Calculated properties

1. MnNbO3 (P-1): r²SCAN+U volume 11.8 Å³/atom
2. K2HfI6 (P-3m1): r²SCAN volume 44.7 Å³/atom
3. lithium chromate (Fd-3m): r²SCAN volume 9.7 Å³/atom; vs experiment: Li2CrO4 (R-3): volume = 12.68 Å³/atom (diffraction)
4. S4O7Cl6 (C2): r²SCAN+D4 volume 20.0 Å³/atom
5. thallium indium disulfide (I-4m2): HSEsol volume 25.3 Å³/atom; vs experiment: TlInS2 (P63/mmc): volume = 23.43 Å³/atom (diffraction)
6. chromium(III) telluride (P-31c): r²SCAN volume 25.7 Å³/atom; vs experiment: volume = 24.27 Å³/atom (diffraction)
7. HgSiS3 (F222): PBE volume 39.5 Å³/atom
8. Li2Th5Sb4O6 (P4mm): r²SCAN volume 20.4 Å³/atom
9. cubic perovskite potassium chromium trifluoride: r²SCAN volume 14.1 Å³/atom; vs experiment: KCrF3 (I4/mcm): volume = 14.69 Å³/atom (diffraction)
10. tantalum oxide dichloride (C2/m): PBE volume 24.0 Å³/atom
11. ZrTiAl4 (P63mc): r²SCAN volume 16.7 Å³/atom
12. IrSiP3H4 (Cm): r²SCAN volume 12.1 Å³/atom
13. aluminum oxyhydroxide (Pmn21): HSE06 volume 7.0 Å³/atom; vs experiment: volume = 7.05 Å³/atom (diffraction)
14. Li2Rh2Be15 (R-3m): PBE volume 9.8 Å³/atom
15. wurtzite-kesterite Ag2ZnSiS4: r²SCAN volume 20.8 Å³/atom
16. CaGdCoO4 (I4mm): r²SCAN volume 11.4 Å³/atom
17. ScZrTi2As2 (I4mm): r²SCAN volume 17.7 Å³/atom
18. LaRh3B2 (P6/mmm): r²SCAN volume 13.6 Å³/atom; vs experiment: volume = 13.63 Å³/atom (diffraction)
19. Li3CuO2 (P42/mcm): r²SCAN volume 9.2 Å³/atom
20. TlCu3Se2 (P-3m1): r²SCAN volume 25.2 Å³/atom
21. HfNbGaC (P3m1): PBEsol volume 14.9 Å³/atom
22. cobalt(II) sulfide (P42/mnm): r²SCAN volume 18.5 Å³/atom; vs experiment: CoS (P63/mmc): volume = 12.66 Å³/atom (diffraction)
23. CsCl (P-6m2): r²SCAN+rVV10 volume 41.4 Å³/atom; vs experiment: CsCl (Pm-3m): volume = 35.04 Å³/atom (diffraction)
24. Li3CeAs2 (P-3m1): r²SCAN volume 18.8 Å³/atom